DFT results

Q: What does HSE06 give for Bi3CsSe5 (Pnma, no. 62)?
A: The ΔH_f is -0.62 eV/atom.

Task: estimate the rVV10 result for LaTi2Al20 (Fd-3m).
Answer: ΔH_f -0.24 eV/atom

Q: What does HSE06, corrected for spin-orbit coupling give for tetragonal AuCl3Cs perovskite (I4/mmm, no. 139)?
A: The ΔH_f is -1.14 eV/atom.

Task: estimate the r2SCAN+D3 result for CsBiGeS4 (P21/c).
Answer: ΔH_f -0.79 eV/atom

Task: estimate the PET-MAD (a learned potential that was trained on r2SCAN), at its own relaxed structure and not DFT's result for In3Pd2 (P-3m1, no. 164).
Answer: ΔH_f -0.56 eV/atom
As measured, In3Pd2 (P-3m1) has a formation enthalpy of -276.1 kJ/mol (powder, 320 K, tin solution calorimetry).

Task: estimate the BEEF-vdW, with its ensemble's spread result for rock-salt ClNa.
Answer: ΔH_f -1.98 eV/atom
When ClNa (Fm-3m) is measured, the formation enthalpy is -411.15 kJ/mol (halite, 298 K).

Q: What does optB88-vdW give for FLi (Fm-3m, no. 225)?
A: The ΔH_f is -3.17 eV/atom.
In experiments on it, the formation enthalpy is -146.3 kcal/mol (rock-salt).

Q: What does SCAN give for Cu3Au-type Au3Pd?
A: The ΔH_f is -0.09 eV/atom.
In experiments on Au3Pd (alloy, Fm-3m), the formation enthalpy is -32 kJ/mol (298 K, direct reaction calorimetry).